MoSiC₂ [R3m] by PBEsol → enthalpy of formation 0.28 eV atom⁻¹
HfTi2Nb3N6 [C2/m] by PBEsol → smallest first-neighbour distance of niobium 2.145 Å, first-shell Nb bond distance (max.) 2.262 Å
tantalum disilicide [Fm3̄m] by PBEsol → mass density 7.337 g cm⁻³, mean distance to the closest neighbouring atom 2.593 Å, unit-cell parameter a 5.988 Å, smallest separation between any tantalum atom and another atom 2.593 Å [experiment: TaSi2 (P6222): density 9.2 g/cm³]
NaInF₄ [R3̄m] by PBE (remark: doubtful; without LO-TO splitting) → highest optical phonon frequency at Γ 454 cm⁻¹
ordered AlSb₀.₅P₀.₅ [R3m] by HSE06 → calculated lowest direct band-gap energy E_dir 1.111 eV
hexagonal gallium nitride, biaxial ε∥ = +3%, (0001) plane by GW (G0W0 from PBE) → calculated lowest direct band-gap energy E_dir 2.623 eV [experiment: unstrained GaN (wurtzite, P63mc): band gap 3.45 eV (298 K)]
Cd₄Hg₃SeTe₆ [R3m] by Stillinger-Weber (force field) (remark: without LO-TO splitting) → highest optical phonon frequency at Γ 233 cm⁻¹
iridium oxide [P4₂/mnm], -4.5% strain along [001], no Poisson relaxation by PBE → density of states within about 0.2 eV of the Fermi energy 0.446 states/eV per atom
La₂PbHfO₆ [R3̄], at a pressure of 4 GPa by PBE → hole conductivity effective mass (directional harmonic mean) 0.903 m₀
BaAg2Pb [R-3m], -2% uniaxial strain along [0001] by PBEsol (remark: doubtful) → E(ε) − E(0) 1.367 meV/atom
GaAl₅P₃As₃ [P3m1], at a pressure of 4 GPa by r2SCAN → unit-cell parameter a 3.883 Å, c 19.03 Å, mass density 3.490 g cm⁻³, mean distance to the closest neighbouring atom 2.362 Å, smallest first-neighbour distance of aluminum 2.336 Å, first-shell Al bond distance (max.) 2.418 Å
AlRh2 [I4/mmm] by AM05 → lowest q = 0 optical phonon frequency ν_opt (minus sign if imaginary) 128.0 cm⁻¹
LaIrSi₃ [I4mm], biaxial ε∥ = -1%, (001) plane by PBEsol (remark: without LO-TO splitting) → highest optical phonon frequency at Γ 389 cm⁻¹
copper indium oxide [P4mm] by PBE → density of states within about 0.2 eV of the Fermi energy 0.380 states/eV per atom, Fermi velocity averaged over the Fermi surface 4.824 10⁵ m/s
CaMg₂Sb₂ [P3̄m1], -1.2% [11̄00] uniaxial strain by GLLB-SC → effective mass of electrons 0.33 m₀
θ-Al2O3 [C2/m], -1.5% biaxial strain in the (001) plane by rigid-ion Morse (force field) → mean atomic volume 8.8 Å³ per atom [experiment: unstrained Al2O3 (C2/m): volume 9.37 Å³/atom (diffraction)]
fluorite-type strontium chloride by r2SCAN → incompressibility 38 GPa [experiment: bulk modulus 36.81 GPa (fluorite, single crystal, 298 K, adiabatic, Hill average from single-crystal elastic constants, Brillouin scattering)]
BaPt₅ [P6/mmm] by revPBE → density of states within about 0.2 eV of the Fermi energy 0.639 states/eV per atom
yttrium monosulfide [Fm3̄m], in the ScS lattice by PET-OMAD-S (machine-learned potential) → arithmetic mean of the Voigt and Reuss shear moduli 65.37 GPa, Young's modulus (Voigt–Reuss–Hill average) 176.5 GPa, elastic stiffness coefficient c11 516.5 GPa, elastic stiffness coefficient c12 35.45 GPa, elastic stiffness coefficient c44 15.72 GPa, Poisson's ratio (Voigt–Reuss–Hill average) 0.350 [experiment: unstrained YS (NaCl type, Fm-3m): shear modulus 48.88 GPa (polycrystal), Poisson's ratio 0.284 (polycrystal)]
Rb2AgSbCl6 [Fm-3m] by HSE06@PBE → calculated electronic band gap 2.14 eV
cesium auride [Pm3̄m] by PBE → calculated lowest direct band-gap energy E_dir 1.730 eV
Ba₂ScTaO₆ [P4/mmm] by SevenNet-l3i5 (machine-learned potential) → elastic stiffness coefficient c44 82.80 GPa, Poisson's ratio (Voigt–Reuss–Hill average) 0.241, speed of sound (longitudinal, polycrystalline) 6.137 km/s, transverse wave speed cT in a polycrystalline solid 3.583 km/s, Debye characteristic temperature from elastic data 485.6 K
w-boron nitride [P6₃mc], under biaxial strain of +3% in the (0001) plane, other dimensions fixed by PBEsol → mean distance to the closest neighbouring atom 1.577 Å, smallest first-neighbour distance of nitrogen 1.577 Å, first-shell N bond distance (max.) 1.601 Å
AlB₃N₂As₂ [Pmm2], at a pressure of 6 GPa by r2SCAN → effective mass of electrons 0.40 m₀